[r2SCAN] Ag2PdAl in P3m1, under 2.5 GPa: a-axis length = 2.895 Å, c = 8.719 Å, density = 9.161 g/cc, mean NN distance = 2.652 Å, Pd-site bond length averaged over the 12 nearest neighbours = 2.789 Å
[HSE06@PBE] GeSiO4 in C222_1, ε_[001] = -1%, uniaxial: theoretical VBM–CBM gap = 6.09 eV
[PBE] zinc-blende InSb in F-43m: isotropic shear modulus μ (Hill approximation) = 19.60 GPa, polycrystalline Young's modulus (Hill) = 50.15 GPa, c11 = 55.37 GPa, c12 = 29.15 GPa, c44 = 25.66 GPa, Poisson's ratio (Voigt–Reuss–Hill average) = 0.279; vs experimental value: shear modulus = 22.1 GPa (isotropic average of measured elastic constants), Young's modulus = 61.9 GPa (zincblende, isotropic polycrystal average), C11 = 67.2 GPa (zincblende, 298 K), C12 = 37.88 GPa (zincblende, extrapolated to 0 K from 4.2 K, at 10 MHz, ultrasound), C44 = 30.2 GPa (cubic ZnS structure), Poisson's ratio = 0.298 (isotropic average of measured elastic constants)
[PBEsol] Zr3N2O3 in Cmc2_1, +2% (100) biaxial strain, out-of-plane dimension fixed: mean NN distance = 2.092 Å, minimum first-shell coordination distance d_min of O = 2.078 Å, maximum first-shell O–neighbour separation r_max = 2.361 Å
[PBEsol] MnFe2Co in C2/m, ε_[100] = -3.6%, uniaxial: total magnetic moment per atom = 2.06 μ_B/atom
[EAM (force field)] FeCoPtNi in Pmmm, (001) in-plane biaxial strain of +2%: energy relative to the unstrained structure = 2.906 meV per atom, mean in-plane stress (negative in compression) = 1.759 GPa
[rigid-ion Morse (force field)] GeSi3O8 in P3: mean atomic volume = 17.6 Å³/atom
[PBE] Pb2CuCdO4 in P4/mmm, under 1.5 GPa: DOS near E_F (about ±0.2 eV) = 0.105 states/eV per atom
[PBE] Sc2BiAl3O9 in Cmmm: theoretical VBM–CBM gap = 1.86 eV
[PBE] VCo2Pd in R-3m: a-axis length = 5.227 Å, c = 18.74 Å
[GW (G0W0@PBEsol)] vacancy-ordered double perovskite K2PtBr6: theoretical min. direct gap = 3.070 eV
[LDA] α-MnTe in P6_3/mmc, ε_[0001] = -4.5%, uniaxial: Fermi velocity averaged over the Fermi surface = 2.894 10⁵ m/s, maximum atom-resolved spin moment = 3.688 μB; vs experimental value: unstrained MnTe (hexagonal NiAs type, P63/mmc): ordered moment = 4.8 μB (for Mn, neutron diffraction)
[LDA] CsTiSSe in Pmm2: total magnetic moment per atom = 0.22 μ_B/atom
[PBE] FeNiO2 in P3m1, (0001) in-plane biaxial strain of -2.4% (remark: doubtful): total magnetic moment per atom = 1.33 μ_B/atom
[PBE+D3(BJ)] Sn4TiS2Se8 in P-3m1, at 6 GPa: a-axis length = 3.665 Å, c = 27.52 Å, density = 6.322 g/cc, mean NN distance = 2.619 Å, Ti-site bond length averaged over the 6 nearest neighbours = 2.560 Å
[HSE06] ScInN2 in P4/mmm, ε_[001] = +1.5%, uniaxial: theoretical VBM–CBM gap = 1.63 eV
[PBE] Ti6CoCu in P-6m2: ΔH_f = 0.00 eV/atom
[LDA] Na5LiS6 in Amm2, -2.25% biaxial strain in the (001) plane, other dimensions held: theoretical VBM–CBM gap = 0.47 eV
[MACE-MPA-0 (machine-learned potential)] NbWTaSi6 in Fmm2: lowest zone-centre optic mode frequency (negative when imaginary) = 117.7 1/cm
[RPBE] WZrSeTe3 in P3m1, -2.25% uniaxial strain along [1-100]: theoretical VBM–CBM gap = 0.00 eV
[vdW-DF-C09] FePS3 in C2/m (remark: not the ground state): ΔH_f = -0.36 eV/atom
[PBE] In5PAs2Sb2 in Imm2, (001) in-plane biaxial strain of +1.5%: energy relative to the unstrained structure = 2.778 meV per atom, mean in-plane stress (negative in compression) = 0.915 GPa
[PBE] α-NaVO3 in C2/c, (001) in-plane biaxial strain of +1%: theoretical min. direct gap = 3.195 eV; vs experimental value: unstrained NaVO3 (C2/c): band gap = 3.1 eV (powder, 295 K, diffuse reflectance)
[r2SCAN] Li2SO3 in Cc: theoretical min. direct gap = 5.471 eV